Simulation summary

crystal & symmetry & measured & functional & result \\
\hline
MgZn2As2 & P-3m1 & - & HSE06 & calculated least direct gap 1.56 eV; calculated band gap with spin-orbit coupling 0.58 eV \\
Ag$_2$BeSiTe$_4$ & No. 82 & - & HSE06 & calculated least direct gap 1.86 eV; calculated band gap with spin-orbit coupling 1.50 eV \\
BiInTa$_2$O$_8$ & No. 13 & - & HSE06 & calculated least direct gap 4.74 eV; calculated band gap with spin-orbit coupling 4.12 eV \\
CdIn4Sb4S & Cm & - & HSE06 & calculated least direct gap 0.47 eV; calculated band gap with spin-orbit coupling 0.31 eV \\
MgZr$_2$O$_5$ & No. 63 & - & r2SCAN & calculated least direct gap 5.01 eV \\
FeHfI6 & P-31c & - & HSE06 & calculated least direct gap 2.86 eV \\
CdFeCl$_4$ & No. 112 & - & r2SCAN+U+rVV10 & calculated least direct gap 2.91 eV \\
triclinic tungstic oxide & No. 2 & band gap 2.6 eV (δ (triclinic), before transition to ε phase near -40 C), band gap 2.75 eV (triclinic delta) & HSE06 & calculated least direct gap 2.99 eV; calculated band gap with spin-orbit coupling 2.96 eV \\
Ag$_3$AuO$_2$ & No. 166 & - & r2SCAN & calculated least direct gap 0.70 eV \\
chalcopyrite lithium gallium telluride & - & band gap 2.41 eV (chalcopyrite, single crystal, 298 K), band gap 2.41 eV & HSE06 & calculated least direct gap 2.62 eV; calculated band gap with spin-orbit coupling 2.23 eV \\
MgSbS$_2$Cl & No. 12 & - & HSE06 & calculated least direct gap 2.85 eV \\
CaZrGeO$_5$ & No. 2 & - & HSE06 & calculated least direct gap 5.64 eV; calculated band gap with spin-orbit coupling 5.63 eV \\
InGaSnO5 & P2/m & - & HSE06 & calculated least direct gap 3.29 eV; density 6.22 g/cm³; energy above competing phases 9 meV/atom \\
Ag$_2$Al$_2$TeSe$_3$ & No. 5 & - & HSEsol & calculated least direct gap 2.11 eV; calculated band gap with spin-orbit coupling 2.02 eV; density 5.19 g/cm³; energy above competing phases 14 meV/atom \\
RbAsCl$_4$ & No. 14 & - & HSE06 & calculated least direct gap 4.60 eV \\
CdGa$_4$Sb$_4$S & No. 82 & - & HSE06 & calculated least direct gap 0.65 eV; calculated band gap with spin-orbit coupling 0.47 eV \\